First-principles data

We ran rigid-ion Morse (force field) on Ca₂ZrSnO₆ (P4/mmm) and found that its mean atomic volume is 13.5 Å³ per atom.
Experimentally, InGaO3 (P63/mmc) has a volume of 11.42 Å³/atom (diffraction). We ran PBE on InGaO₃ (R32) and found that its mean atomic volume is 11.6 Å³ per atom.
Experimentally, KI (Fm-3m) has a volume of 44.09 Å³/atom (diffraction). When KI (Fm3̄m) is calculated with r²SCAN+D3(BJ), the mean atomic volume is 43.1 Å³ per atom.
In the lab, unstrained Al2O3 (C2/m) shows a volume of 9.37 Å³/atom (diffraction). We ran PBEsol on theta-Al₂O₃ (+2% equibiaxial strain in (001)) and found that its mean atomic volume is 9.7 Å³ per atom.